Crystal, Symmetry, Case, Method, Remark, Result, experimental value
AgInO8Se2, C2/m, -, HSE06, -, lattice constant a 8.635 Å; lattice constant b 5.601 Å; lattice constant c 7.751 Å, -
CaAuAgIn, F-43m, -, r2SCAN, -, lattice constant a 6.981 Å; density 8.976 g/cm³; mean distance to the nearest neighbour 3.023 Å; shortest distance between two atoms 3.023 Å, -
AgF, P6_3/mmc, -, r2SCAN, -, lattice constant a 3.155 Å; lattice constant c 6.577 Å, -
CdS7Zn6, R3m, "Bi incorporated on the Zn sublattice (site 2 of 6), on 1 of 18 sublattice sites", r2SCAN, -, lattice constant a 3.889 Å; lattice constant c 66.99 Å; mean distance from the doped site to its 4 nearest neighbours 2.806 Å; change in volume per atom 2.793 %, -
HfSTe, -, sheet, r2SCAN, -, lattice constant a 3.831 Å; lattice constant b 6.582 Å; height between the outermost atoms 3.627 Å, -
CaLa2Se4, P2/m, "Na substituting for Ca, 1 in 4", r2SCAN, -, lattice constant a 7.183 Å; lattice constant b 4.396 Å; lattice constant c 7.542 Å; mean distance from the doped site to its 6 nearest neighbours 3.116 Å; change in volume per atom 0.344 %, -
Al3RhRu2, P4/mmm, "Ag incorporated on the Rh sublattice, on 1 of 4 sublattice sites", r2SCAN, -, lattice constant a 2.999 Å; lattice constant c 8.958 Å; mean distance from the doped site to its 8 nearest neighbours 2.704 Å; change in volume per atom 1.478 %, -
Pt3Ti2Zn2, R-3m, -, r2SCAN, -, lattice constant a 4.419 Å; lattice constant c 20.00 Å, -
KPtRbTe2, Imm2, -, r2SCAN, -, lattice constant a 4.004 Å; lattice constant b 8.078 Å; lattice constant c 10.55 Å, -
Ge3SSe4Sn2, Cm, "Sb incorporated on the Sn sublattice (next to 6 Se), on 1 of 6 sublattice sites", PBEsol, -, lattice constant a 6.871 Å; lattice constant b 3.939 Å; lattice constant c 17.05 Å; mean distance from the doped site to its 6 nearest neighbours 2.931 Å; change in volume per atom -0.705 %, -
Pd3W, I4/mmm, "Li incorporated on the Pd sublattice (site 2 of 2), x_Li = 3.7%", r2SCAN, -, lattice constant a 3.839 Å; lattice constant c 8.023 Å; mean distance from the doped site to its 12 nearest neighbours 2.731 Å; change in volume per atom -0.348 %, -
Cs2MnSnTe4, P-1, -, r2SCAN, -, lattice constant a 6.815 Å; lattice constant b 8.445 Å; lattice constant c 13.62 Å, -
BrTe2Tl5, I4/mcm, "S incorporated on the Br sublattice, on 1 of 4 sublattice sites", r2SCAN, -, lattice constant a 9.069 Å; lattice constant c 13.14 Å; mean distance from the doped site to its 10 nearest neighbours 3.476 Å; change in volume per atom -1.410 %, -
As4Cu2Sr3Zn2, P-3m1, "Ni incorporated on the Cu sublattice, on 1 of 6 sublattice sites", r2SCAN, -, lattice constant a 4.210 Å; lattice constant c 15.94 Å; mean distance from the doped site to its 3 nearest neighbours 2.393 Å; change in volume per atom -0.425 %, -
Hf2Si4Ti3, P2_1/c, "Al incorporated on the Si sublattice (next to 3 Hf, 1 Si and 5 Ti), x_Al = 6.25%", r2SCAN, -, lattice constant a 6.788 Å; lattice constant b 6.800 Å; lattice constant c 6.611 Å; mean distance from the doped site to its 9 nearest neighbours 2.680 Å; change in volume per atom 0.712 %, -
K2PbSn2Se4, C2/m, "Sb substituting for Sn, 1 in 12", r2SCAN, -, lattice constant a 17.67 Å; lattice constant b 4.236 Å; lattice constant c 8.601 Å; mean distance from the doped site to its 3 nearest neighbours 2.730 Å; change in volume per atom 0.552 %, -
A15 IrNb3, -, "Ga incorporated on the Ir sublattice, on 1 of 8 sublattice sites", r2SCAN, -, lattice constant a 5.149 Å; mean distance from the doped site to its 12 nearest neighbours 2.876 Å; change in volume per atom -0.061 %, -
YSi2, P6/mmm, -, r2SCAN, "doubtful: the k-mesh, or the interpolation on it, may be too coarse", lattice constant a 4.081 Å; lattice constant c 3.980 Å, "a = 3.83, c = 4.14 Å (diffraction)"
Fe8Al2Si, C2/m, -, PBEsol, -, lattice constant a 11.61 Å; lattice constant b 3.916 Å; lattice constant c 6.128 Å; density 7.316 g/cm³; mean distance to the nearest neighbour 2.382 Å; β of the conventional cell 120.5 °, -
InN3ScY, C2, -, r2SCAN, -, lattice constant a 5.737 Å; lattice constant b 9.994 Å; lattice constant c 5.723 Å, -
Sc2Si2O7, P21/c, -, r2SCAN, -, lattice constant a 4.686 Å; lattice constant b 10.20 Å; lattice constant c 5.303 Å; density 3.403 g/cm³; mean distance to the nearest neighbour 1.708 Å; β of the conventional cell 96.71 °, Sc2Si2O7 (C2/m): density = 3.39 g/cm³
B2 PdAl, Pm-3m, "Ge substituting for Al, 1 in 16", r2SCAN, -, lattice constant a 3.055 Å; mean distance from the doped site to its 8 nearest neighbours 2.660 Å; change in volume per atom 0.359 %, -
CaCu2O4, Pmna, -, HSE06, -, lattice constant a 5.253 Å; lattice constant b 3.991 Å; lattice constant c 8.213 Å, -
In4Ga2AlP7, Cm, -, r2SCAN, -, lattice constant a 13.38 Å; lattice constant b 4.033 Å; lattice constant c 12.14 Å, -
AgBaGe2Mg, I-4m2, "Si incorporated on the Ge sublattice, on 1 of 10 sublattice sites", r2SCAN, -, lattice constant a 4.582 Å; lattice constant c 11.20 Å; mean distance from the doped site to its 5 nearest neighbours 2.663 Å; change in volume per atom -0.451 %, -
AuCu6In, P-6m2, -, r2SCAN, -, lattice constant a 5.369 Å; lattice constant c 4.309 Å, -
BiInS, -, 2D slab, r2SCAN, -, lattice constant a 4.080 Å; lattice constant b 7.961 Å; height between the outermost atoms 3.114 Å, -
MgSc5Se6, C2/m, -, r2SCAN, -, lattice constant a 6.686 Å; lattice constant b 11.61 Å; lattice constant c 6.686 Å; density 4.907 g/cm³; mean distance to the nearest neighbour 2.702 Å; β of the conventional cell 109.5 °, -
AgO4S, I-4, -, r2SCAN, -, lattice constant a 5.892 Å; lattice constant c 4.683 Å; density 4.165 g/cm³; mean distance to the nearest neighbour 1.600 Å; shortest distance between two atoms 1.483 Å, -
Al2N6Ti5V3, P3m1, "Hf incorporated on the Ti sublattice (site 3 of 5), x_Hf = 20%", r2SCAN, -, lattice constant a 2.984 Å; lattice constant c 23.12 Å; mean distance from the doped site to its 3 nearest neighbours 2.212 Å; change in volume per atom 2.693 %, -
Mo4S8Se2Ti, Cm, -, r2SCAN+D3(BJ), -, lattice constant a 15.39 Å; lattice constant b 3.225 Å; lattice constant c 11.19 Å; density 5.075 g/cm³; mean distance to the nearest neighbour 2.411 Å; β of the conventional cell 94.34 °, -
AgCu9, C2/m, -, r2SCAN, -, lattice constant a 8.130 Å; lattice constant b 3.641 Å; lattice constant c 8.137 Å; density 9.372 g/cm³; mean distance to the nearest neighbour 2.513 Å; β of the conventional cell 90.28 °, -